Simulation summary

Crystal, Symmetry, System, Method, Remark, Result, observed
LuNbO4, Cmm2, -, r2SCAN+rVV10, -, magnetic moment per atom 0.0 μB per atom, -
BaY4Ga5, "Cmcm, No. 63", -, DFT (PBE), -, crystallographic density D_x 5.24 g/cc; energy relative to competing phases 26 meV atom⁻¹; cohesive energy (E_coh) 3.77 eV atom⁻¹; total DOS at the Fermi energy 0.92 per eV per atom, -
(1 1 1) face-centered cubic Th surface, -, -, DFT (PBE), -, vacuum work function 3.5 eV, "Th (Fm-3m): work function = 3.4 eV (Richardson-Dushman fit, thermionic emission)"
SbPO4, P21/m, Si on P's site, "r2SCAN+rVV10, against HSE06's band edges", -, "donor level below the CBM 5.46 eV; E_A − E_V 1.16 eV; trap depth of the deepest defect level, relative to the nearest band edge 1.16 eV", -
(0 1 0) Ce2H(NH2)N2 surface, "Pm, No. 6", -, r2SCAN+rVV10, -, surface formation energy 1.1 J/m², -
KBaScSi2O7, P21/m, -, DFT (r2SCAN), -, crystallographic density D_x 3.88 g/cc; energy relative to competing phases -25 meV atom⁻¹; cohesive energy (E_coh) 6.24 eV atom⁻¹, -
"Si: the Si(001) surface with 3 Ge and 2 H added, and 1 Si removed, structure 73ae13", -, -, our DFT code (PBEsol), -, relative energy (starting structure = 0) 0.51 eV, -
"SiO2: α-quartz with 2 N and 1 O added, structure a26502", -, -, DFT (r2SCAN), -, relative energy (starting structure = 0) -1.72 eV, -
"WSe2:Nb (20% WS2, [Nb] = 10^20.7 cm⁻³, growth temperature 1100 °C, anion share 0.65)", -, -, HSE06 defect energies with mass action, an upper limit, log10 of the compensating charge density in cm⁻³ 12, -
Ti5Ge3, "P6_3/mcm, No. 193", -, DFT (r2SCAN), -, ΔE_f -0.8 eV atom⁻¹, "formation enthalpy = -558 kJ/mol (give or take 0.052, by the third law with an estimated entropy, at 298 K, by Knudsen effusion mass spectrometry)"
NiAs, "I4/mmm, No. 139", -, DFT (r2SCAN), -, ΔE_f -0.1 eV atom⁻¹, "NiAs (hexagonal, P63/mmc): formation enthalpy = -0.373 eV/atom (298 K)"
Cs2PtI4, P4/mmm, -, hybrid DFT (HSE06), -, computed lowest direct bandgap 2.53 eV, -
Ni2In2Bi, P-3m1, -, DFT (r2SCAN), -, crystallographic density D_x 8.96 g/cc; energy relative to competing phases 63 meV atom⁻¹; cohesive energy (E_coh) 3.39 eV atom⁻¹; total DOS at the Fermi energy 0.36 per eV per atom, -
B-doped Si (10^19.2 cm⁻³) grown at 1100 °C, -, -, VASP (PBEsol), -, log10 hole carrier concentration (cm-3) 19.20; acceptor transition level relative to the VBM 0.0263 eV; log10 of the compensating charge density in cm⁻³ 12.33; thermodynamic supersaturation -0.275 eV, -
α-Zn2V2O7, "C2/c, No. 15", -, DD-r2SCANH with spin-orbit coupling, -, computed E_g 5.0 eV, -
KErS2, "R-3m, No. 166", -, DFT (r2SCAN), 4f moments left out, magnetic moment per atom 0.0 μB per atom, -